DFT results

Formula; Space group; Method; Remark; Volume [A^3/atom]; expt.
rock salt PbSe; Fm-3m, #225; RPBE; -; 31.2; volume = 28.45 Å³/atom (120 K, diffraction)
Cs2P2Se6Sn; P21/c, #14; SCAN; -; 34.1; volume = 32.97 Å³/atom (293 K, diffraction)
K4Nb2S11; Pca21, #29; rVV10; -; 25.8; volume = 25.87 Å³/atom (293 K, diffraction)
reedmergnerite (BNaO8Si3); -; BEEF-vdW; -; 11.7; volume = 11.30 Å³/atom (diffraction)
RuIn3; P42/mnm; rVV10; -; 23.6; -
brucite H2MgO2; -; rev-vdW-DF2; -; 8.1; volume = 8.15 Å³/atom (diffraction)
AuHf2; I4/mmm, #139; PBE; -; 20.6; volume = 20.19 Å³/atom (diffraction)
CsO6ScSe2; Pnma, #62; revTPSS; -; 18.0; volume = 17.12 Å³/atom (298 K, diffraction)
BrOTi; Pmmn, #59; B3LYP; it relaxed far from the starting structure; 29.6; volume = 18.77 Å³/atom (diffraction)
1T-SnSe2; P-3m1; PBE0; -; 29.4; volume = 25.74 Å³/atom (diffraction)
beta-K2SO4-type O4SeTl2; -; vdW-DF2; -; 20.8; volume = 18.91 Å³/atom (diffraction)
CuRb2S4V; Fddd, #70; PBE0; -; 27.5; volume = 26.55 Å³/atom (293 K, diffraction)